DFT results

According to MACE-MPA-0 (machine-learned potential), RuNiSi₄ (P4/mmm) (remark: doubtful: it relaxed to a cell whose proportions differ from the given one's by over 8%) has a volume per atom of 14.4 Å^3/atom.

According to GGA-PBEsol, CaCu5-type LaCo₅ (ε_biax = +1.6% in the (112̄0) plane, all other strains zero) (remark: doubtful) has an E_strained − E_unstrained of 6.568 meV/atom.

According to r²SCAN, alpha-ferric oxide (R3̄c) (collinear AFM, moments changing sign from one (101̄0) plane to the next) has a calculated bandgap energy of 1.02 eV. In the lab, Fe2O3 (α, corundum type, R-3c) shows a band gap of 2.1 eV.

According to GGA-PBEsol, α-Zr (P63/mmc) has a volume per atom of 22.5 Å^3/atom. Measurements on it find a volume of 23.28 Å³/atom (diffraction).

At the GGA-PBEsol level, ordered Zr₀.₅Ti₀.₅O₂ (P2/c) (under biaxial strain of +1.2% in the (001) plane) shows a largest Zr–ligand distance in the first coordination shell of 2.100 Å and a relative change in the (001) interplanar spacing of -1.686 %.

According to GGA-PBE, NbW₂MoSe₈ (Pmm2) (under biaxial strain of +0.75% in the (010) plane) (remark: doubtful: the average over energy may be far from the value at the Fermi level itself, and can even change the other way) has an electronic DOS in a window of about ±0.4 eV centered on the Fermi energy of 0.252 states/eV per atom.

According to r²SCAN, scandium oxide (Pbcn) (in the Y₂O₃ lattice) has a reciprocal of the direction-averaged inverse hole effective mass of 1.352 m_0.

At the PET-MAD-S 1.6 (machine-learned potential) level, yuanjiangite (AuSn) (uniaxial strain ε = +2% along [112̄0]) shows an E_strained − E_unstrained of 1.557 meV/atom and an applied uniaxial stress (σ > 0 for tension) of 0.980 GPa.

According to rev-vdW-DF2, NbWSe4 (P-6m2) (+2.4% biaxial strain in the (0001) plane) has a volume per atom of 22.6 Å^3/atom.

At the PET-MAD-S 1.6 (machine-learned potential) level, strontium disilicide (Pnma) shows a formation enthalpy of -0.39 eV per atom. Experiment gives SrSi2 (I41/amd) a formation enthalpy of -120.9 kJ/mol (298 K, Knudsen effusion mass spectrometry and weight loss).

At the PET-OMat-S (machine-learned potential) level, LaZnFeO4 (R3m) (remark: without LO-TO splitting) shows a highest phonon wavenumber at q = 0 (without LO–TO splitting) of 635 cm⁻¹.

At the GGA-PBEsol level, Ti₃Co₂Al₂ (C2/m) shows a shortest bond length from Al to its first coordination sphere of 2.465 Å and a largest Al–ligand distance in the first coordination shell of 3.188 Å.

According to PBEsol+D3, CaSe₂ (I4/mmm) (uniaxial strain ε = +2% along [001]) has a volume per atom of 24.6 Å^3/atom.

At the GGA-PBEsol level, ordered Sc₁.₅Al₀.₅BN₃ (Cm) shows a CBM effective mass of 1.73 m_0.

According to LDA, ordered In₀.₅Ga₀.₅S₀.₅Se₀.₅ (R3m) has a volume per atom of 24.2 Å^3/atom.

At the PBE+D3(BJ) level, WNb₃Se₇Te (P3m1) shows a ρ of 7.379 g/cm³, a mean nearest-neighbor separation of 2.596 Å, a lattice parameter a of 3.405 Å, a length of lattice vector c of 25.62 Å and an avg. NN distance at the Nb site (6 neighbors) of 2.620 Å.